DFT (r2SCAN) predicts that ThFe2Ge2 (I4/mmm, No. 139) has a volume of 16.5 Å³ per atom.

DFT (LDA) gives Rb2MgCrH6 (P-3m1, No. 164) a volume of 14.7 Å³ per atom.

DFT (r2SCAN) predicts that Ru4Rh3Ni (P-6m2, No. 187) has a volume of 13.3 Å³ per atom.

In experiments on LaTaO4 (Cmc21), the volume is 13.72 Å³/atom (diffraction). hybrid DFT (HSE06) predicts that lanthanum orthotantalate (I4_1/a, No. 88) has a volume of 14.1 Å³ per atom.

DFT-PBEsol predicts that Sc2RuZn4 (P4/nmm, No. 129) has a volume of 15.7 Å³ per atom.

DFT-PBEsol predicts that Ba2Mg6Ge3 (P-62m, No. 189) has a volume of 25.6 Å³ per atom.

Measurements on KNdS2 (R-3m) find a volume of 27.39 Å³/atom (301 K, diffraction). DFT-PBEsol gives KNdS2 (R-3m, No. 166) a volume of 26.5 Å³ per atom.

SevenNet-l3i5 (machine-learned potential) predicts that Pd6SnTe2 (P-62m, No. 189) has a volume of 17.9 Å³ per atom.

DFT-PBEsol predicts that caesium hexachlorotantalate (C2/m, No. 12) has a volume of 32.0 Å³ per atom.

DFT (r2SCAN) gives VRu3 (P63/mmc) a volume of 13.4 Å³ per atom.

DFT-PBEsol gives SrCrNiP2 (F222) a volume of 16.7 Å³ per atom.

hybrid DFT (HSE06) predicts that HfZrWIr (F-43m, No. 216) has a volume of 17.7 Å³ per atom.

DFT (r2SCAN) predicts that Tl3OAt (P63/mmc) has a volume of 30.7 Å³ per atom.

DFT-PBEsol gives Y4Cu3AgSe8 (P3m1, No. 156) a volume of 23.0 Å³ per atom.

GFN1-xTB (tight binding) predicts that CuAgCdI4 (C2) has a volume of 35.4 Å³ per atom.

DFT-PBEsol predicts that TiRhZn (P-3m1) has a volume of 14.2 Å³ per atom.

DFT-PBEsol predicts that Na4H4ClF7 (Cm, No. 8) has a volume of 12.2 Å³ per atom.

Experiment gives Ba3Nb2O8 (R-3m) a volume of 17.29 Å³/atom (diffraction). SevenNet-l3i5+D3(BJ) (machine-learned potential) predicts that palmierite-type Ba3Nb2O8 (R-3m) has a volume of 17.7 Å³ per atom.

DFT (r2SCAN) gives CsSe3 (P-1, No. 2) a volume of 36.5 Å³ per atom.

DFT-PBEsol gives Ca5N2Se2 (C2/m, No. 12) a volume of 21.2 Å³ per atom.

HSE06+D3 gives Sn3S3Se2Te (Cm, No. 8) a volume of 26.1 Å³ per atom.

hybrid DFT (HSE06) predicts that Sn6B3O9BrCl2 (R3, No. 146) has a volume of 18.9 Å³ per atom.

PET-OMAD-S (machine-learned potential) gives TiRh2Sn (Immm, No. 71) a volume of 15.2 Å³ per atom.

PET-OMat-S (machine-learned potential) gives Ag5Al (P-3m1, No. 164) a volume of 17.5 Å³ per atom.